r²SCAN+U and HSE06 gives WFeZn2O6 (P1) (remark: signs depend on the cell's orientation) an e11 of -0.43 C m⁻², an e12 of 0.43 C m⁻², an e13 of 0.06 C m⁻², an e14 of -0.22 C m⁻², an e15 of 0.64 C m⁻² and an e16 of 0.08 C m⁻².

r²SCAN+rVV10 gives Al5AgTe8 (P-42m) a vibrational free energy at 50 K of 29 meV per atom, a vibrational free energy at 100 K of 23 meV per atom, a vibrational free energy at 200 K of -1 meV per atom, a vibrational free energy at 298 K of -36 meV per atom, a vibrational free energy at 600 K of -184 meV per atom and a vibrational free energy at 1000 K of -441 meV per atom.

r2SCAN meta-GGA predicts that RbGdW2O8 (C2/c) (at 300 K) has an a-axis lattice thermal conductivity of 2.6 W/m·K, a κ_L,b of 2.5 W/m·K and a lattice thermal conductivity along the c axis of 3.4 W/m·K.

r²SCAN+SOC predicts that free carriers (electrons) in bismuth metasilicate (Bi2SiO5) (Cmc21) has a Seebeck coefficient S at T = 900 K and doping concentration 1e+18 cm⁻³ of -615 uV/K, a Seebeck coefficient S at T = 900 K and doping concentration 1e+19 cm⁻³ of -417 uV/K, a Seebeck coefficient S at T = 900 K and doping concentration 1e+20 cm⁻³ of -222 uV/K and a Seebeck coefficient S at T = 900 K and doping concentration 1e+21 cm⁻³ of -54 uV/K.

HSE06+SOC predicts that p-type conduction in HfPN3 (C2/c) has a largest ratio of power factor to scattering time at 300 K of 6.7 ×10¹⁰ W/(m K² s), a largest ratio of power factor to scattering time at 600 K of 17 ×10¹⁰ W/(m K² s) and a largest ratio of power factor to scattering time at 900 K of 27 ×10¹⁰ W/(m K² s).

r²SCAN+rVV10 and r²SCAN gives LaInGeS4 (P21) a second-order elastic constant C11 of 53.6 GPa, a second-order elastic constant C12 of 11.9 GPa, a second-order elastic constant C13 of 14.5 GPa, a second-order elastic constant C22 of 48.0 GPa, a second-order elastic constant C23 of 4.8 GPa and a second-order elastic constant C33 of 36.7 GPa.

r2SCAN meta-GGA predicts that lacroixite (NaAlPO4F) (temp. 300 K) has a grain-interior phonon thermal conductivity parallel to a at 100 nm grain size of 4.3 W/m·K, an intragranular κ_lat along the b axis (grain size 100 nm) of 4.7 W/m·K and an intragranular κ_lat along the c axis (grain size 100 nm) of 4.1 W/m·K.

r2SCAN meta-GGA predicts that SrPtB2O6 (R-3) (temp. 300 K) has a frequency ω at which the normalized cumulative κ_L of 100 nm grains reaches 50% of 84 cm⁻¹ and a frequency ω at which the normalized cumulative κ_L of 100 nm grains reaches 90% of 182 cm⁻¹.

r2SCAN meta-GGA gives BaRh3Ga2 (P6/mmm) a SC gap of 0.016 meV, a λ_L of 44 nm, a SC coherence length (ξ) of 6900 nm, a phonon-enhanced Sommerfeld coefficient of 7.6 mJ/(K² mol of formula units), a density of states at the Fermi level for both spins of 0.39 per eV per atom and a Drude plasma energy of 5.2 eV.

r2SCAN meta-GGA gives lanthanum fluoroselenide (LaSeF) (P-6m2) (temp. 300 K) a frequency ω at which the normalized cumulative κ_L of 100 nm grains reaches 50% of 86 cm⁻¹ and a frequency ω at which the normalized cumulative κ_L of 100 nm grains reaches 90% of 133 cm⁻¹.

r²SCAN+rVV10 predicts that WTe2 (Pmn21) has a first moment of the normalized phonon density of states of 138 cm⁻¹, a Debye temperature from the mean phonon frequency of 264 K, a width of the largest phonon bandgap of 0 cm⁻¹, a vibrational zero-point energy of 25.6 meV per atom and a c_V(298 K) of 0.164 J/(g K). As measured, it has a Debye temperature of 134 K (from the heat capacity).

r2SCAN meta-GGA predicts that α-manganese bismuthide has a Mn RMS displacement per axis at 0 K of 0.049 Å and a Bi RMS displacement per axis at 0 K of 0.036 Å.

HSE06+SOC gives free carriers (electrons) in InCdPSe (R3m) a Seebeck coefficient S at T = 300 K and doping concentration 1e+18 cm⁻³ of -197 uV/K and a Seebeck coefficient S at T = 300 K and doping concentration 1e+19 cm⁻³ of -64 uV/K.

r2SCAN meta-GGA gives Cs2LiYB6H24 (Fm-3) a hull distance of 0.0 meV per atom, an atomization energy per atom of 3.35 eV atom⁻¹ and a calculated density of 2.19 g/cm3.

r²SCAN+SOC predicts that p-type conduction in CdCa2As2 (Cmc21) has a Seebeck coefficient S at T = 600 K and doping concentration 1e+18 cm⁻³ of 550 uV/K, a Seebeck coefficient S at T = 600 K and doping concentration 1e+19 cm⁻³ of 356 uV/K, a Seebeck coefficient S at T = 600 K and doping concentration 1e+20 cm⁻³ of 184 uV/K and a Seebeck coefficient S at T = 600 K and doping concentration 1e+21 cm⁻³ of 81 uV/K.

r²SCAN+U gives NiMgF4 (I41md) a vibrational free energy at 50 K of 57 meV per atom, a vibrational free energy at 100 K of 56 meV per atom, a vibrational free energy at 200 K of 47 meV per atom, a vibrational free energy at 298 K of 31 meV per atom, a vibrational free energy at 600 K of -59 meV per atom and a vibrational free energy at 1000 K of -235 meV per atom.

r2SCAN meta-GGA predicts that barium calcium carbonate (BaCa(CO3)2) (P321) has a high-frequency edge of the phonon DOS of 1557 cm⁻¹, a frequency of the uppermost LO branch as q → 0 of 1557 cm⁻¹, a first moment of the normalized phonon density of states of 524 cm⁻¹, a Debye temperature from the mean phonon frequency of 1005 K, a width of the largest phonon bandgap of 359 cm⁻¹ and a vibrational zero-point energy of 97.4 meV per atom.

HSE06+SOC gives p-type conduction in Cu3RbS2 (C2/m) a Seebeck coefficient S at T = 600 K and doping concentration 1e+18 cm⁻³ of 667 uV/K, a Seebeck coefficient S at T = 600 K and doping concentration 1e+19 cm⁻³ of 468 uV/K, a Seebeck coefficient S at T = 600 K and doping concentration 1e+20 cm⁻³ of 270 uV/K and a Seebeck coefficient S at T = 600 K and doping concentration 1e+21 cm⁻³ of 81 uV/K.

HSE06 hybrid DFT predicts that alpha-lithium metagallate has an ion-clamped dielectric constant of 3.38, a refr. index of 1.84, a Δn of 0.140, a normal-incidence reflectivity from ε_∞ of 0.087 and an α_el of 3.72 Å³ per formula unit. Experiment gives LiGaO2 (Pna21) an electronic permittivity of 3.05 (along a) and a refractive index of 1.7578 (single crystal, at 660 nm, middle principal value).

HSE06+SOC predicts that electrons in CdSnAsP (R3m) has a Seebeck coefficient S at T = 900 K and doping concentration 1e+18 cm⁻³ of -33 uV/K, a Seebeck coefficient S at T = 900 K and doping concentration 1e+19 cm⁻³ of -50 uV/K and a Seebeck coefficient S at T = 900 K and doping concentration 1e+20 cm⁻³ of -98 uV/K.

r²SCAN+SOC predicts that holes in CoPS (Pbca) (remark: The undoped crystal's own electrons and holes change the coefficient by 10 μV/K or more up to 10¹⁸ per cm³ at 900 K, and the second set's often at heavier doping and lower temperature too. Those values hang on the gap, and on giving electrons and holes the same relaxation time. r2SCAN usually makes a gap too narrow. HSE06 gives these bands a gap of 1.88 eV) has a Seebeck coefficient S at T = 600 K and doping concentration 1e+18 cm⁻³ of 648 uV/K, a Seebeck coefficient S at T = 600 K and doping concentration 1e+19 cm⁻³ of 450 uV/K, a Seebeck coefficient S at T = 600 K and doping concentration 1e+20 cm⁻³ of 258 uV/K and a Seebeck coefficient S at T = 600 K and doping concentration 1e+21 cm⁻³ of 112 uV/K.

r²SCAN+rVV10 predicts that NdTeCl (P4/nmm) has an enthalpy of formation of -2.22 eV atom⁻¹.

HSE06+SOC predicts that p-type conduction in MgNa2GeO4 (Pc) (remark: The holes are so heavy that they may hop rather than move in bands, which the calculation assumes) has a Seebeck coefficient S at T = 600 K and doping concentration 1e+18 cm⁻³ of 848 uV/K, a Seebeck coefficient S at T = 600 K and doping concentration 1e+19 cm⁻³ of 649 uV/K, a Seebeck coefficient S at T = 600 K and doping concentration 1e+20 cm⁻³ of 451 uV/K and a Seebeck coefficient S at T = 600 K and doping concentration 1e+21 cm⁻³ of 255 uV/K.

HSE06+SOC predicts that Ta2MgS4 (Imm2) has an intrinsic c-axis conductivity normalised by the relaxation time τ at 300 K of 0.00013 ×10¹⁸ per Ω m s, an intrinsic c-axis conductivity normalised by the relaxation time τ at 600 K of 0.042 ×10¹⁸ per Ω m s and an intrinsic c-axis conductivity normalised by the relaxation time τ at 900 K of 0.40 ×10¹⁸ per Ω m s.